Simulation summary

## Ga2AlNP2 in I-4m2, -3.6% biaxial strain in the (001) plane
r²SCAN results
strain energy Es: 25.55 meV atom⁻¹
half-trace of the in-plane stress tensor (compression negative): -6.884 GPa

## TaMo2 in Fd-3m
SOGGA results
volume per atom: 17 Å³ per atom

## TiSiC2 in P-4m2, uniaxial strain ε = -1.5% along [110]
PET-MAD-S 1.6 (machine-learned potential) results
strain energy Es: 1.006 meV atom⁻¹
uniaxial stress (+ tensile, − compressive): -1.866 GPa

## CdI2-type SiS2 in P-3m1, +1% uniaxial strain along [11-20]
PBEsol+D3(BJ) results
minimum optical phonon frequency ω_min at the Γ point (imaginary modes negative): 249.9 cm⁻¹

## InN, uniaxial strain ε = -0.8% along [11-20]
GFN1-xTB (tight binding) results
strain energy Es: 0.287 meV atom⁻¹
uniaxial stress (+ tensile, − compressive): -0.659 GPa

## AlB3As2P2 in Fmm2
PET-OMat-S (machine-learned potential) results
polycrystalline longitudinal elastic wave velocity vl: 7.922 km s⁻¹
polycrystalline transverse sound velocity: 4.839 km s⁻¹
Debye temperature from elastic constants: 645.3 K

## Zr2NbIr2 in Immm
optPBE-vdW results
volume per atom: 19 Å³ per atom

## SrIn2SnO6 in R3, with the lattice vectors of CaIn2SnO6
HISS results
calculated lowest direct bandgap: 4.331 eV

## MgPt2Zn2Ga2 in R-3m
PET-MAD-S 1.6 (machine-learned potential) results
bulk modulus: 106 GPa

## Ca3BiBrCl2 in P4/mmm
GAM results
volume per atom: 34 Å³ per atom

## Al5P2As3 in C2
r²SCAN results
calculated VBM–CBM gap: 1.8 eV

## cubic CdS in F-43m
WC results
ΔHf: -0.7 eV per atom
measured: formation enthalpy -148 kJ/mol (give or take 0.022, at 298 K, by oxide melt solution calorimetry)

## TiSeTe in P-3m1
rVV10 results
minimum optical phonon frequency ω_min at the Γ point (imaginary modes negative): 28.09 cm⁻¹

## CaZrCo2 in P4/mmm
PBEsol+DMFT results
long-time d-shell moment in the paramagnet (maximum over sites): 0.358 μ_B
largest instantaneous d-shell magnetic moment: 1.430 μ_B
quasi-particle mass in units of the bare band mass: 1.753

## Li3YSc2S3Te3 in P31m
GGA-PBEsol results
ΔHf: -1.5 eV per atom

## Bi2Sb2SSeTe4 in Cm
mTASK results
hole effective mass (harmonic mean over directions): 0.217 m₀